At the DFT (PBE) level, AsPtY (space group P6$_3$/mmc, hexagonal) shows a volume of 20.6 Å³/atom.
According to r2SCAN+rVV10, CoNiO$_3$ (space group R3, rhombohedral) has a volume of 8.6 Å³/atom.
At the r2SCAN meta-GGA level, GdLaN$_2$ (space group R$\bar{3}$m, rhombohedral) shows a volume of 17.0 Å³/atom.
Experiment gives YIr2B2 (Fddd) a volume of 14.40 Å³/atom (diffraction). At the r2SCAN meta-GGA level, YIr2B2 (space group Fddd) shows a volume of 14.6 Å³/atom.
According to r2SCAN meta-GGA, CoGeReTa (space group F$\bar{4}$3m, cubic) has a volume of 14.3 Å³/atom.
According to r2SCANh, As$_3$Cl$_2$NaO$_4$ (space group P1, triclinic) has a volume of 20.6 Å³/atom.
According to r2SCAN+rVV10, HgIn2Te2 (space group C2/m) has a volume of 36.1 Å³/atom.
At the HSE06 hybrid DFT level, AlBiIrO$_6$ (space group P312, trigonal) shows a volume of 12.1 Å³/atom.
According to r2SCAN meta-GGA, Hf$_3$S$_5$Te (space group P3m1, trigonal) has a volume of 24.9 Å³/atom.
According to r2SCAN+rVV10, ClNb (space group P6$_3$/m, hexagonal) has a volume of 22.8 Å³/atom.
In the lab, GeS2 (I-42d) shows a volume of 22.88 Å³/atom (diffraction). At the r2SCAN+rVV10 level, GeS$_2$-II shows a volume of 23.3 Å³/atom.
Experiment gives AsBiCa2O6 (Cmc21) a volume of 14.75 Å³/atom (diffraction). According to r2SCAN meta-GGA, AsBiCa$_2$O$_6$ (space group Cmc2$_1$, orthorhombic) has a volume of 14.7 Å³/atom.